Computed values

Task: estimate the PBE result for vanadium(IV) oxide (P21/c).
Answer: average volume per atom 9.3 Å3/atom
As measured, it has a volume of 9.84 Å³/atom (diffraction).

Task: estimate the r2SCAN+rVV10 result for RbCuCl2 (C2/c).
Answer: average volume per atom 25.6 Å3/atom

Task: estimate the r²SCAN result for MgGe(BO3)2 (P312).
Answer: average volume per atom 8.8 Å3/atom

Task: estimate the r2SCAN+rVV10 result for Y2CBr2 (P3m1).
Answer: average volume per atom 23.6 Å3/atom

Task: estimate the r²SCAN result for U2Sc (P6/mmm).
Answer: average volume per atom 20.9 Å3/atom

Q: What does r²SCAN give for Li4Ir3SnC (P3m1)?
A: The average volume per atom is 14.1 Å3/atom.

Task: estimate the r²SCAN result for Pb2VTcO6 (P4/mbm).
Answer: average volume per atom 12.2 Å3/atom

Q: What does r2SCAN+U give for bismuth iron oxide (R3m)?
A: The average volume per atom is 13.0 Å3/atom.
When BiFeO3 (R3c) is measured, the volume is 12.36 Å³/atom (296 K, diffraction).